Simulation summary

As measured, MnS2 (pyrite, Pa-3) has an ordered moment of 5 μB (for Mn). With r²SCAN+SOC, we obtain for manganese disulfide (MnS2) (space group P42/mnm, #136) a density of states within about 0.2 eV of the Fermi level of 0.370 states/eV per atom, a largest spin moment on one atom of 2.666 μB and a largest orbital moment on one atom, in size of 0.003 μB.
Calculations on CaZn (space group Cmcm, #63) with HSE06 yield a density of states within about 0.4 eV of the Fermi level of 0.578 states/eV per atom.
With rVV10, we obtain for C2H6Br5SeTa (space group Cmc21, #36) (remark: doubtful) an electron effective mass of 3.84 m_e.
Calculations on PbFe2Cl6 (space group P-31m, #162) with r2SCAN yield a volume of 24.5 Å³/atom.
In the lab, C2H3N (Cmc21) shows a = 6.187, b = 5.282, c = 7.887 Å (206 K, diffraction, on the paper's own axes). Calculations on β-acetonitrile (MeCN) (space group Cmc21, #36) (+4.5% uniaxial strain along [010]) with HSE06+D3 (remark: doubtful: two programs disagree under rVV10) yield a lattice constant c of 7.667 Å.
With PBEsol, we obtain for AuCuSb (space group F-43m, #216) a volume of 20.1 Å³/atom.
Calculations on SrCuO6I (space group P-31c, #163) (-1% biaxial strain in the (0001) plane) with PBEsol yield a volume of 13.5 Å³/atom.
With r2SCAN, we obtain for ordered GaP0.4As0.2Sb0.4 (space group I-4m2, #119) a calculated band gap of 0.67 eV.
With SCAN+rVV10, we obtain for Ba4O3 (space group R-3m, #166) (remark: doubtful: it includes the strain energy of another functional's geometry) a formation energy of -2.43 eV/atom.
With PBEsol, we obtain for Cu2Cr3SbS8 (space group R-3m, #166) a formation energy of -0.58 eV/atom.
With SCAN+rVV10, we obtain for AgAlIBr3 (space group P1, #1) (remark: doubtful) a hole mass (harmonic mean over directions) of 1.571 m_e.
Calculations on MgZrS2 (space group P63/mmc, #194) (on the lattice of MgZrSe2) with MACE-MPA-0+D3(BJ) (machine-learned potential) yield a shear modulus (Hill average) of 31.63 GPa, a Young's modulus (Hill average) of 77.37 GPa, an elastic constant C11 of 83.31 GPa, an elastic constant C12 of 20.07 GPa, an elastic constant C13 of 22.04 GPa and an elastic constant C33 of 133.6 GPa.